{"compound": "B6 Nb1 Sc2", "space_group": "P6/mmm, no. 191", "method": "BLYP", "formation enthalpy [eV per atom]": -0.8}
{"compound": "orthorhombic PtSi", "space_group": "Pnma", "method": "AM05", "remark": "doubtful: it includes the strain energy of another functional's geometry", "formation enthalpy [eV per atom]": -0.7, "experimental value": "formation enthalpy -120 kJ/mol (298.15 K)"}
{"compound": "Cd3 Mg1 Te6 Zn2", "space_group": "Cm, no. 8", "method": "DFT-r2SCAN", "formation enthalpy [eV per atom]": -0.6}
{"compound": "Cs2 Te3", "space_group": "Cmc2_1, no. 36", "method": "PET-OMat-S (machine-learned potential)", "formation enthalpy [eV per atom]": -0.8}
{"compound": "Mo1 Pd1 Ti2", "space_group": "Fm-3m, no. 225", "method": "PET-MAD-S 1.6 (machine-learned potential)", "formation enthalpy [eV per atom]": -0.4}
{"compound": "Ni4 Pt1 Sc5", "space_group": "P4/mmm, no. 123", "method": "DFT-r2SCAN", "formation enthalpy [eV per atom]": -0.7}
{"compound": "LiNbO3-type ZnGeO3", "method": "DFT (LDA)", "formation enthalpy [eV per atom]": -1.9}
{"compound": "Ag1 Ra2 Re1 S6", "space_group": "Fm-3m, no. 225", "method": "SCAN", "remark": "doubtful: it includes the strain energy of another functional's geometry", "formation enthalpy [eV per atom]": -0.9}
{"compound": "Hf1 Nb5 Ta4", "space_group": "P4/mmm, no. 123", "method": "r2SCAN+D3(BJ)-ATM+SOC", "remark": "doubtful: it includes the strain energy of another functional's geometry", "formation enthalpy [eV per atom]": 0.0}
{"compound": "Bi3 Sr2", "space_group": "Pnna, no. 52", "method": "r2SCAN+rVV10", "remark": "doubtful: it includes the strain energy of another functional's geometry", "formation enthalpy [eV per atom]": -0.9}
{"compound": "O3 Sr1 Tc1", "space_group": "C2/m, no. 12", "method": "DFT-HSE06", "formation enthalpy [eV per atom]": -2.1}
{"compound": "hexagonal Mn3Ge", "space_group": "P63/mmc", "method": "DFT-r2SCAN", "formation enthalpy [eV per atom]": -0.1}
{"compound": "Ag2 Cl6 Mn1 Pb1", "space_group": "R-3, no. 148", "method": "DFT-HSE06", "formation enthalpy [eV per atom]": -1.1}
{"compound": "Ag2 Ga1 Y8", "space_group": "C2/m, no. 12", "method": "DFT-PBEsol", "formation enthalpy [eV per atom]": -0.2}
{"compound": "Cd1 S1 Se1 Zn1", "space_group": "Pmn2_1, no. 31", "method": "r2SCAN+D4", "formation enthalpy [eV per atom]": -0.9}
{"compound": "Ge1 Hg2 P4 Pb1", "space_group": "I-4, no. 82", "method": "DFT-r2SCAN", "formation enthalpy [eV per atom]": 0.1}
{"compound": "Mg3NiIn3Ge2", "space_group": "P-62m", "method": "DFT-r2SCAN", "formation enthalpy [eV per atom]": -0.1}
{"compound": "Ni1 Sc3 Zn2", "space_group": "Cmmm, no. 65", "method": "DFT (LDA)", "remark": "doubtful: it includes the strain energy of another functional's geometry", "formation enthalpy [eV per atom]": -0.4}
{"compound": "Mg2GeSe4", "space_group": "I-42m", "method": "DFT-r2SCAN", "formation enthalpy [eV per atom]": -1.0}
{"compound": "Ge4 S5 Se7 Sn4", "space_group": "P1, no. 1", "method": "DFT-r2SCAN", "remark": "doubtful: it includes the strain energy of another functional's geometry", "formation enthalpy [eV per atom]": -0.4}
{"compound": "Mo1 Se4 Ti1", "space_group": "C2/m, no. 12", "system": "nanosheet, 1 layer", "method": "optB86b-vdW", "remark": "doubtful: it includes the strain energy of another functional's geometry", "formation enthalpy [eV per atom]": -0.7}
{"compound": "Ti1 V3", "space_group": "Cmcm, no. 63", "method": "rVV10", "remark": "doubtful: it includes the strain energy of another functional's geometry", "formation enthalpy [eV per atom]": 0.1}
{"compound": "ordered Zr0.8Ti0.2N", "space_group": "R-3m, no. 166", "method": "DFT-r2SCAN", "formation enthalpy [eV per atom]": -2.0}
{"compound": "S8 Sn3 Ta1", "space_group": "C2/m, no. 12", "system": "nanosheet, 1 layer", "method": "optPBE-vdW", "formation enthalpy [eV per atom]": -0.6}